Computed values

| Formula | Space group | System | Method | Calculated band gap [eV] | expt. |
|---|---|---|---|---|---|
| Sc₃As₂S | Immm | -3% biaxial strain in (100), no Poisson relaxation | rSCAN | 0.00 | - |
| BaSrHfS₄ | P2₁/m | - | DSH | 4.23 | - |
| ScSb3Se3Te3 | Pm | - | PBE0 | 1.33 | - |
| PtTiNb₂S₈ | P3m1 | biaxially strained by +2.4% in the (0001) plane | HSE12s+SOC | 0.00 | - |
| In₅Al₃P₄Sb₄ | R3m | - | r2SCAN | 0.00 | - |
| β-GaS | P6₃/mmc | under uniaxial strain of +1% in the [112̄0] direction | DD-PBE0 | 2.52 | unstrained GaS (P63/mmc): band gap 2.5 eV |
| ordered PtGe₀.₅Si₀.₅ | Cm | - | rSCAN | 0.00 | - |
| PtNi3 | R-3m | - | HISS | 0.00 | - |
| Ga₆P₃AsSb₂ | P3m1 | - | PBEsol | 0.00 | - |
| LiZn₂AlS₄ | I4̄2m | - | TM | 3.10 | - |
| NbSnPt₂Se₈ | P2/m | - | HSE06 | 0.00 | - |
| PbSnS₂ | Cm | - | r2SCAN+rVV10 | 0.56 | PbSnS2 (Pnma): optical gap 1.05 eV |
| CaPtAl | P4/nmm | - | HSE06 | 0.00 | - |
| HfNb₂C₂ | R3̄m | - | HSE06 | 0.00 | - |
| TiGa₃N₄ | Pm3̄m | - | HSE06 | 0.00 | - |
| Ga₂NP | Pmm2 | - | r2SCAN | 0.00 | - |
| Rh2CuAl | I4/mmm | on the lattice of Pt2CuAl | PBEsol | 0.00 | - |
| Ba₄SnSiO₈ | Pm | - | HISS | 5.71 | - |
| Ca3Te2Se | Immm | - | HSE06 | 2.37 | - |
| TaMoRh₆ | P6̄m2 | - | HSE06 | 0.00 | - |
| C-type Lu₂Si₂O₇ | - | at 12 GPa | r2SCAN-L | 5.02 | Lu2Si2O7 (C2/m) at ambient pressure: optical gap 7.15 eV (10 K, exciton peak in synchrotron VUV luminescence excitation) |
| BaCaMgTe3 | Cmcm | +3% biaxial strain in the (100) plane, other dimensions held | vdW-DF3-opt2 | 1.56 | - |
| La3HfSc2Ga6 | Cmmm | - | BLYP | 0.00 | - |
| Y3In3ZrTe8 | R-3m | - | HSE06 | 0.00 | - |